At the DFT (LDA) level, CaMg2N2 (P-3m1) (-1.6% biaxial strain in the (0001) plane) shows a volume per atom of 12.3 A^3/atom. According to DFT (LDA), cubic NbRuSi (No. 216) has a volume per atom of 16.4 A^3/atom. According to rev-vdW-DF2, 2H graphite (carbon) has a volume per atom of 8.7 A^3/atom. When it is measured, the volume is 8.82 Å³/atom (diffraction). According to DFT (LDA), β-PtAl has a volume per atom of 14.1 A^3/atom. At the DFT (PBEsol) level, hcp Zn (P63/mmc) shows a volume per atom of 14.1 A^3/atom. When it is measured, the volume is 15.21 Å³/atom (diffraction). At the DFT (PBE) level, tetragonal SrCaS2 (No. 123) shows a volume per atom of 25.7 A^3/atom. According to DFT (r2SCAN), AuCu3-type YIn3 (No. 221) ((001)-plane biaxial strain: +0.5%) has a volume per atom of 24.8 A^3/atom. Measurements on unstrained YIn3 (Pm-3m) find a volume of 24.33 Å³/atom (diffraction). According to PET-OMAD-S (machine-learned potential), zinc-blende AlP (F-43m) (-1.6% biaxial strain in the (110) plane) has a volume per atom of 20.0 A^3/atom. At the DFT (PBEsol) level, fcc copper shows a volume per atom of 11.3 A^3/atom. Experiment gives it a volume of 11.50 Å³/atom (diffraction). According to DFT (r2SCAN), hexagonal MgAuSn (No. 186) has a volume per atom of 22.3 A^3/atom. Measurements on MgAuSn (F-43m) find a volume of 21.95 Å³/atom (diffraction). At the DFT (LDA) level, LiZnP (F-43m) (at 3 GPa) shows a volume per atom of 14.1 A^3/atom. Measurements on LiZnP (F-43m) at ambient pressure find a volume of 16.08 Å³/atom (diffraction). At the DFT (PBEsol) level, BaCu2S2 (I4/mmm) (+3% biaxial strain in the (001) plane) shows a volume per atom of 18.9 A^3/atom. In the lab, unstrained BaCu2S2 (Pnma) shows a volume of 19.51 Å³/atom (diffraction). At the PET-OMAD-S (machine-learned potential) level, cubic NbV3 (No. 225) shows a volume per atom of 14.1 A^3/atom. At the PET-OMAD-S (machine-learned potential) level, TiAl3-type TlPd3 (No. 139) shows a volume per atom of 16.1 A^3/atom. Experiment gives it a volume of 16.11 Å³/atom (diffraction). At the DFT (PBEsol) level, trigonal AlBPSb (No. 156) (9 GPa) shows a volume per atom of 17.8 A^3/atom. At the PET-MAD-S 1.6 (machine-learned potential) level, tetragonal GaBP2 (No. 115) ((001)-plane biaxial strain: -1%) shows a volume per atom of 15.4 A^3/atom. According to DFT (PBEsol), tetragonal HfTiNbN3 (No. 107) has a volume per atom of 10.5 A^3/atom. At the DFT (PBEsol) level, wurtzite zinc telluride (uniaxial [0001] strain of +2.4%) shows a volume per atom of 28.1 A^3/atom. In the lab, unstrained ZnTe (P63mc) shows a volume of 27.59 Å³/atom (diffraction). According to PET-OMAD-S (machine-learned potential), elpasolite cesium silver bismuth bromide (6 GPa) has a volume per atom of 30.1 A^3/atom. At the PET-OMAD-S (machine-learned potential) level, rock-salt RbCl (Fm-3m) shows a volume per atom of 35.0 A^3/atom. Experimentally, RbCl (Fm-3m) has a volume of 35.63 Å³/atom (diffraction). At the DFT (PBEsol) level, cesium silver bismuth chloride double perovskite (2 GPa) shows a volume per atom of 28.7 A^3/atom. Measurements on Cs2AgBiCl6 (Fm-3m) at ambient pressure find a volume of 31.43 Å³/atom (293 K, diffraction). According to DFT (PBEsol), 3C-aluminum nitride has a volume per atom of 10.5 A^3/atom. When AlN (P63mc) is measured, the volume is 10.43 Å³/atom (diffraction). At the DFT (PBE) level, MgCNi3 (Pm-3m) (at 6 GPa) shows a volume per atom of 10.8 A^3/atom. At the AM05 level, ScAuGe (P63mc) (-4.5% biaxial strain in the (0001) plane) shows a volume per atom of 17.3 A^3/atom. Experiment gives unstrained ScAuGe (P63mc) a volume of 18.34 Å³/atom (diffraction).